First-principles data

[DFT-PBEsol] SnZrBa2O6 [Fm-3m, No. 225], pressure: 3 GPa: computed bandgap energy = 4.38 eV; vs measured: BaZr0.5Sn0.5O3 (alloy, Pm-3m) at ambient pressure: band gap 4.2 eV (UV-vis diffuse reflectance at room temperature)
[GW (G₀W₀@HSE06)] InAl3P3As [Pm], on the lattice of GaAl3P3As: computed lowest direct band-gap energy E_dir = 2.642 eV
[DFT-PBEsol] sphalerite zinc selenide, under +3.6% shear between [110] and [001]: E(ε) − E(0) = 3.589 meV/atom, tangential stress = 1.426 GPa
[PET-OMat-S (machine-learned potential)] RhIrFeW [I-4m2, No. 119]: lowest zone-center optical phonon frequency (negative if imaginary) = 127.3 cm-1
[DFT-HSE06] CoNbP [P-62m, No. 189] (remark: doubtful: it includes the strain energy of another functional's geometry): ΔEf = -0.73 eV/atom
[SG4] ZrGeO4 [Cmmm], +0.75% biaxial strain in the (001) plane: E(ε) − E(0) = 1.213 meV/atom, average in-plane stress (σxx + σyy)/2 (tensile > 0) = 2.668 GPa
[DFT-r2SCAN] SnOs2MnSc2 [P-3m1, No. 164]: ΔEf = -0.29 eV/atom
[DD-RSH-CAM] BaZrF6 [Cmme]: computed bandgap energy = 12.56 eV
[HSE12s] Ti2FeIr2PdAl2 [P-4m2], +2% biaxial strain in the (001) plane (remark: doubtful): volume = 14.3 Å³/atom
[HISS] MnRb2CsO4 [I-4, No. 82]: C11 = 45.39 GPa, C12 = 22.52 GPa, C13 = 29.59 GPa, C33 = 47.07 GPa, C44 = -30.06 GPa, largest on-site spin moment = 1.688 μ_B
[PET-OMAD-S (machine-learned potential)] Ga7P2As5 [R3m, No. 160]: ΔEf = -0.33 eV/atom
[DFT-PBEsol] AlZn2Ba [R-3m, No. 166]: ΔEf = -0.18 eV/atom
[BEEF-vdW] 1T-niobium diselenide, pressure: 8 GPa: lowest zone-center optical phonon frequency (negative if imaginary) = 156.2 cm-1
[DFT-PBEsol] zinc blende Si0.5Ge0.5: direction-averaged lattice contribution to the thermal conductivity at 300 K = 113.7 W/mK, direction-averaged lattice contribution to the thermal conductivity at 300 K with every element isotopically pure = 157.2 W/mK
[DFT-PBEsol] SrKP [F-43m, No. 216]: modulus of rigidity (Hill average) = 14.64 GPa, aggregate Young's modulus Y (VRH) = 37.72 GPa, C11 = 57.77 GPa, C12 = 15.62 GPa, C44 = 11.43 GPa
[rVV10] 1T-tantalum diselenide [P-3m1, No. 164], under uniaxial strain of +2% in the [1-100] direction (remark: without LO-TO splitting): ω_max(Γ) = 246 cm-1
[SevenNet-l3i5+D3(BJ) (machine-learned potential)] Zn6S2Te3Se [P1, No. 1]: lowest zone-center optical phonon frequency (negative if imaginary) = 44.90 cm-1
[MACE-MPA-0 (machine-learned potential)] InNiRuZr [F-43m, No. 216]: volume = 16.6 Å³/atom
[MACE-MPA-0 (machine-learned potential)] Ga6Sr4O12Te [I-43m, No. 217]: polycrystalline longitudinal sound velocity = 4.787 km s⁻¹, polycrystalline transverse sound velocity = 2.211 km s⁻¹, Debye temperature (elastic) = 272.9 K
[optB88-vdW] CsSrAs [P4/nmm]: ΔEf = -0.93 eV/atom
[DFT-r2SCAN] MgCsRbBr2Cl2 [I4mm, No. 107]: D_calc = 3.470 g/cc, ⟨dNN⟩ = 2.862 Å, a-axis lattice constant = 5.105 Å, lattice constant c = 17.39 Å, mean nearest-neighbor distance dNN(Cl) = 2.553 Å, mean nearest-neighbor distance dNN(Br) = 2.679 Å
[DFT-PBEsol] Nb3C2 [R3m, No. 160]: D_calc = 7.872 g/cc, ⟨dNN⟩ = 2.162 Å, a-axis lattice constant = 3.134 Å, lattice constant c = 22.52 Å, average distance from the Nb site to its first coordination shell = 2.199 Å
[PET-MAD-S 1.6 (machine-learned potential)] AgLi2Y3 [P4/mmm, No. 123]: modulus of rigidity (Hill average) = 20.34 GPa, aggregate Young's modulus Y (VRH) = 51.62 GPa, C11 = 58.05 GPa, C12 = 28.15 GPa, C13 = 26.90 GPa, C33 = 54.74 GPa
[DFT-r2SCAN] Li5Mg [P-62m, No. 189]: lowest zone-center optical phonon frequency (negative if imaginary) = 123.3 cm-1